WTe2, Se substituting for Te in a sheet, 1 in 24 by DFT-PBEsol => unit-cell parameter a 3.478 angstrom, thickness d from the bottommost to the topmost atom 3.724 angstrom, doped-site bond distance d$_{avg}$, averaged over the 3 nearest neighbours 2.530 angstrom, relative change in area per atom -0.550 %
CsCl-type LaZn (space group Pm-3m) by DFT-PBE => unit-cell parameter a 3.764 angstrom, mass per unit volume 6.360 g/cm3, average nearest-neighbour interatomic distance 3.260 angstrom, mean interatomic distance between zinc and its 8 nearest neighbouring atoms 3.260 angstrom [measured: a = 3.76 Å (diffraction)]
molybdenum diphosphide (space group Cmc2$_1$), Se$_\text{P}$ center (4-fold site), 1/24 substitution by DFT-PBE => unit-cell parameter a 3.169 angstrom, b lattice parameter 11.26 angstrom, c 5.019 angstrom, mean nearest-neighbor distance d$_{NN}$ of the dopant site 2.283 angstrom, relative change in volume per atom 0.814 %
Zr3C2 (space group R-3c) by DFT-r2SCAN => unit-cell parameter a 5.748 angstrom, c 16.23 angstrom, mass per unit volume 6.385 g/cm3, average nearest-neighbour interatomic distance 2.320 angstrom, shortest interatomic distance 2.320 angstrom
scandium oxide (space group R-3c) by DFT-PBEsol => unit-cell parameter a 5.314 angstrom, c 14.13 angstrom
Co2NiSi6 (space group P-3m1), Fe substituting for Co, 1 in 8 by DFT (LDA) => unit-cell parameter a 3.742 angstrom, c 9.219 angstrom, doped-site bond distance d$_{avg}$, averaged over the 8 nearest neighbours 2.281 angstrom, relative change in volume per atom 0.180 %
fluorite-type AuIn$_2$, Ag$_\text{Au}$ center, dopant: Ag, 12.5% by DFT-PBEsol => unit-cell parameter a 6.528 angstrom, doped-site bond distance d$_{avg}$, averaged over the 8 nearest neighbours 2.827 angstrom, relative change in volume per atom 0.205 %
TiSn$_2$S$_6$ (space group C2/m) by PBE+D3(BJ) => unit-cell parameter a 18.78 angstrom, b lattice parameter 3.570 angstrom, c 5.693 angstrom, mass per unit volume 4.158 g/cm3, average nearest-neighbour interatomic distance 2.500 angstrom, interaxial angle β in the conventional cell 91.09 °
InGa2Al3N6 (space group P3m1) by DFT-PBEsol => unit-cell parameter a 3.199 angstrom, c 15.64 angstrom
W$_3$S$_3$TeSe$_2$ (space group Cm) by r2SCAN+D3(BJ) => unit-cell parameter a 5.663 angstrom, b lattice parameter 9.807 angstrom, c 6.763 angstrom, mass per unit volume 8.585 g/cm3, average nearest-neighbour interatomic distance 2.472 angstrom, interaxial angle β in the conventional cell 106.0 °
antimony trisulfide, ultrathin sheet by DFT-PBE => unit-cell parameter a 3.865 angstrom, b lattice parameter 11.06 angstrom, average nearest-neighbour interatomic distance 2.518 angstrom, thickness d from the bottommost to the topmost atom 4.977 angstrom, mean interatomic distance between antimony and its 3 nearest neighbouring atoms 2.580 angstrom
PtAgCuZn, (110) film, about 9 Å thick (on the ordered crystal's own axes) by DFT-PBEsol => unit-cell parameter a 4.699 angstrom, b lattice parameter 5.398 angstrom, average nearest-neighbour interatomic distance 2.595 angstrom, thickness d from the bottommost to the topmost atom 6.983 angstrom
InAlSbAs (space group P3m1) by DFT-PBE => unit-cell parameter a 4.378 angstrom, c 7.182 angstrom, mass per unit volume 4.715 g/cm3, average nearest-neighbour interatomic distance 2.589 angstrom, mean interatomic distance between antimony and its 4 nearest neighbouring atoms 2.733 angstrom
orthorhombic PtSi (space group Pnma), Ir substituting for Pt, 1 in 16 by DFT-PBE => unit-cell parameter a 5.626 angstrom, b lattice parameter 3.630 angstrom, c 5.994 angstrom, doped-site bond distance d$_{avg}$, averaged over the 10 nearest neighbours 2.668 angstrom, relative change in volume per atom -0.518 %
ordered SnS$_{1.25}$Se$_{0.75}$ (space group Cm) by DFT-PBEsol => unit-cell parameter a 12.84 angstrom, b lattice parameter 7.422 angstrom, c 7.474 angstrom
GaAlNAs (space group P3m1) by DFT-PBEsol => unit-cell parameter a 3.565 angstrom, c 5.991 angstrom, mass per unit volume 4.675 g/cm3, average nearest-neighbour interatomic distance 2.060 angstrom, shortest interatomic distance 1.881 angstrom